compound, space group, lab value, theory, remark, calculated bandgap [eV]
monoclinic DyCe₂Cs₃S₆, C2/m, -, HSE06, 4f levels left out, 2.8
SnS, P4/m, "SnS (orthorhombic, distorted NaCl): band gap = 1.09 eV (300 K, direct)", HSE06, -, 1.2
monoclinic ZnTlLiBr₄, P2₁/m, -, HSE06, -, 4.7
monoclinic AuRb₄HBr₂, P2/m, -, HSE06, -, 3.5
Ru2Rh5Pt5, C2/m, -, r2SCAN, -, 0.0
orthorhombic Ga₂PdY₅, Pbam, -, r2SCAN, -, 0.0
monoclinic BeCN₂, Cm, -, HSE06, -, 3.8
trigonal RuCoLiF₆, P3̄1c, -, r²SCAN+U, -, 0.8
orthorhombic Ca₃GeBr₂, Immm, -, HSE06, -, 0.6
monoclinic GaCa₂SbO₆, P2₁/c, -, HSE06, -, 4.3
MnOF, R-3m, -, r²SCAN+U, -, 0.9
Ti(NO3)4, P21/c, -, HSE06, -, 4.7
triclinic C₁₆H₁₄N₄NiO₆S₄, P1̄, -, r²SCAN+rVV10, -, 1.3
NpGa4, Imma, -, r2SCAN, -, 0.0
tetragonal SnIn₄Te₃, I4/mcm, -, r²SCAN+rVV10, -, 0.0
tetragonal PdAg₅F₈, I4̄, -, HSE06, -, 1.1
Nb2PtAu2, Immm, -, r2SCAN, -, 0.0
M-TaYO₄, -, "optical gap = 5.0 eV (single crystal, absorption edge from Tauc plots of polarized transmittance)", HSE06, -, 5.8
monoclinic Sn₂Ni₂TiZr, Pm, -, r2SCAN, -, 0.6
monoclinic AlNi₂P, P2₁/c, -, HSE06, -, 0.0
Sc2Rh4ZnSn, R-3m, -, HSE06, -, 0.0
Sr2Zn2GeSi, P-6m2, -, HSE06, -, 0.0
orthorhombic H₂O, C222₁, "H2O (ice, P63/mmc): optical gap = 7.4 eV (ultraviolet absorption edge)", HSE06, -, 6.9
monoclinic FeNiSe₄, C2/m, -, r²SCAN+rVV10, -, 0.0